DFT results

Hf$_{3}$NbAl$_{2}$C$_{2}$ [P3m1] by DFT-PBEsol => min. optical phonon freq. at Γ (imag. as negative) 59.46 cm^-1, ρ$_{ab}$ (phonon-limited, 300 K) 19.52 uOhm cm, phonon-limited resistivity along the c axis at room temperature 44.64 uOhm cm, λ 0.293, electron mean free path at room temperature 9.896 nm
YNbO4 [Cmmm] by HSE06+BSE => binding energy E$_{b}$ of the lowest-energy direct exciton 0.868 eV, refractive index at λ = 589 nm from the Bethe–Salpeter equation 2.250
SrAg$_{2}$Cu [R3m] by DFT-PBEsol => bulk elastic modulus 50 GPa
MgHg$_{4}$S$_{4}$Se [R3m] by DFT-r2SCAN => calculated smallest valence-to-conduction band gap at the same k-point 0.199 eV
AgIrS$_{2}$ [R3m] by DFT-HSE06 => calculated smallest valence-to-conduction band gap at the same k-point 1.450 eV
ZrO$_{2}$ [P4$_{2}$/nmc], (100)-plane biaxial strain: -2% by PET-MAD-S 1.6 (machine-learned potential) => mean atomic volume 11.0 Å³ per atom; vs experiment: unstrained ZrO2 (P42/nmc): volume = 11.16 Å³/atom (diffraction)
Cu$_{2}$SiO$_{4}$ [I$\bar{4}$2d], (001)-plane biaxial strain: +0.8% by WC => magnetization M 0.11 μB per atom
Ga2Al2P3Sb [R3m] by r²SCANh => calculated smallest valence-to-conduction band gap at the same k-point 0.965 eV
BaZrO$_{3}$ [R$\bar{3}$] by r²SCAN+D3(BJ) => ΔE$_{f}$ -3.51 eV per atom; vs experiment: BaZrO3 (Pm-3m): formation enthalpy = -1780 kJ/mol, or -3.689 eV/atom (298 K, Barin's thermochemical tables)
Zn$_{2}$ScAl$_{3}$O$_{8}$ [R$\bar{3}$m], with the lattice vectors of Zn$_{2}$ScGa$_{3}$O$_{8}$ by DFT-PBEsol => min. optical phonon freq. at Γ (imag. as negative) 152.4 cm^-1
ZrPt2Cu [I4/mmm] by DFT-HSE06 => Debye temperature (elastic) 315.6 K
ordered Ge$_{0.125}$Si$_{0.875}$ [R3] by DFT-r2SCAN (remark: without LO-TO splitting) => top zone-centre optical mode 448 cm^-1
Al$_{3}$GaPAsSb$_{2}$ [Amm2] by DFT-PBEsol => mean atomic volume 25.2 Å³ per atom
Sr2AgMg [P4/mmm], on the lattice of Sr2AgZn by DFT-HSE06 => calculated band gap E$_{g}$ 0.00 eV
half-Heusler LiZnP, -3% equibiaxial strain in (111), other strain components zero by DFT-r2SCAN => strain energy 17.97 meV/atom, avg. in-plane stress (+ = tension) -6.166 GPa
KHCl2 [I4/mcm] by DFT-r2SCAN => average electronic part of the relative permittivity 2.458, mean long-wavelength refractive index 1.568, linear birefringence (e-ray index minus o-ray index) -0.128
AgSe [C2/m] by HISS (remark: doubtful: it relaxed to a cell whose proportions differ from the given one's by over 8%) => mean atomic volume 23.3 Å³ per atom
LaCuAl$_{6}$ [P4/mmm] by DFT-HSE06 => calculated band gap E$_{g}$ 0.00 eV
MgCd$_{7}$SSe$_{7}$ [P3m1], (0001)-plane biaxial strain: -1% by PET-OMAD-S+D3(BJ) (machine-learned potential) => min. optical phonon freq. at Γ (imag. as negative) 14.26 cm^-1
LiYBr$_{4}$ [C2/m] by DD-PBE0+SOC => calculated smallest valence-to-conduction band gap at the same k-point 5.481 eV
ordered ZnS$_{0.25}$Se$_{0.75}$ [P$\bar{4}$3m], under 4 GPa pressure by TASK => calculated band gap E$_{g}$ 3.24 eV
SrMgS2O8 [R-3] by HSE06+BSE => binding energy E$_{b}$ of the lowest-energy direct exciton 1.148 eV, energy of the first bright exciton 7.119 eV, refractive index at λ = 589 nm from the Bethe–Salpeter equation 1.709
MgZr3N [Pmmm], -3.6% biaxial strain in the (100) plane, other dimensions held by PET-OMAD-S (machine-learned potential) => min. optical phonon freq. at Γ (imag. as negative) 145.9 cm^-1
CaLa2Hg3 [P4/mmm] by DFT-HSE06 => ΔE$_{f}$ -0.59 eV per atom
Ca$_{3}$Sn$_{2}$PbTe$_{6}$ [C2/m] by DFT-HSE06 => mean atomic volume 32.8 Å³ per atom
W$_{3}$Pt$_{6}$CoCu$_{2}$ [Cmmm] by vdW-DF-cx+SOC => N(E) within ~0.4 eV of E$_{F}$ 0.774 states/eV per atom, largest local spin magnetic moment μ$_{spin}$ 1.804 μ_B, largest absolute orbital contribution to an atom's magnetic moment 0.120 μ_B
Ca3SrNb2O9 [P-3m1] by DFT-PBEsol => ΔE$_{f}$ -2.86 eV per atom
Sc$_{3}$In$_{2}$GaN$_{6}$ [P3m1] by r²SCAN+D3(BJ) => average electronic part of the relative permittivity 6.256, mean long-wavelength refractive index 2.501
As$_{2}$O$_{3}$ [P$\bar{4}$2$_{1}$c] by DFT-r2SCAN => mean atomic volume 16.7 Å³ per atom; vs experiment: As2O3 (P21/c): volume = 15.74 Å³/atom (diffraction)
VMo$_{3}$ [Fm$\bar{3}$m] by DFT-PBEsol => polycrystalline longitudinal sound velocity 6.569 km s⁻¹, transverse elastic wave velocity in the polycrystal 3.419 km s⁻¹, Debye temperature (elastic) 464.8 K
AgCd2AlS4 [I-42m] by AM05 => conduction-band effective mass 0.17 m0
Pd7Au [Fm-3m] by optB88-vdW => calculated band gap E$_{g}$ 0.00 eV